DFT results

* InGaP2 (Cm, No. 8): DFT-HSE06 theoretical band gap 1.2 eV [experimental value: InGaP2 (alloy, F-43m): band gap 1.9 eV (295 K)]